Simulation summary

Calculations on B6 Nb5 (space group Cmmm) with DFT-r2SCAN yield an atomic volume of 10.8 A^3/atom.

Calculations on In31 Os1 S32 Te16 (space group Cm) with r2SCAN+rVV10 yield an atomic volume of 30.7 A^3/atom.

With DFT-r2SCAN, we obtain for Sb1 Zr2 (space group I4/mmm) an atomic volume of 22.7 A^3/atom.

Calculations on wallisite TlPbCuAs₂S₅ with r2SCAN+rVV10 yield an atomic volume of 22.9 A^3/atom.

Calculations on Hf1 S1 (space group Fm3̄m) with DFT-r2SCAN yield an atomic volume of 17.1 A^3/atom.

With DFT-r2SCAN, we obtain for Cu1 Ti1 W1 (space group P4/nmm) an atomic volume of 14.6 A^3/atom.

With DFT-r2SCAN, we obtain for Se1 Zr2 (space group P6₃/mmc) an atomic volume of 21.9 A^3/atom. In the lab, Se1 Zr2 (Pnnm) shows a volume of 19.91 Å³/atom (diffraction).

With DFT-r2SCAN, we obtain for Ba1 N2 O2 Si2 (space group Pbcn) an atomic volume of 13.3 A^3/atom. In the lab, it shows a volume of 13.27 Å³/atom (diffraction).

With r2SCAN+rVV10, we obtain for AlHf3N4 (space group Pm-3m) an atomic volume of 11.1 A^3/atom.

Calculations on Ag1 Er1 Te2 (space group P3m1) with DFT-HSE06 yield an atomic volume of 31.6 A^3/atom.

Calculations on O4 Si1 Ti1 (space group F4̄3m) with DFT-HSE06 yield an atomic volume of 20.3 A^3/atom.

Calculations on Bi1 Pu2 Rh2 (space group P4/mbm) with r2SCAN+rVV10 yield an atomic volume of 21.4 A^3/atom.

Calculations on Y1 Zn3 (space group Pnma) with DFT-r2SCAN yield an atomic volume of 18.0 A^3/atom. Measurements on it find a volume of 18.62 Å³/atom (diffraction).

With DFT-r2SCAN, we obtain for F48 Pr1 Ti7 Zn8 (space group R3̄) an atomic volume of 13.3 A^3/atom.

Calculations on Bi5 La8 Sn1 (space group I4̄) with DFT-r2SCAN yield an atomic volume of 34.7 A^3/atom.

Calculations on MgIn2S4 (space group Imma) with DFT (LDA) yield an atomic volume of 21.3 A^3/atom. Experimentally, MgIn2S4 (Fd-3m) has a volume of 21.80 Å³/atom (diffraction).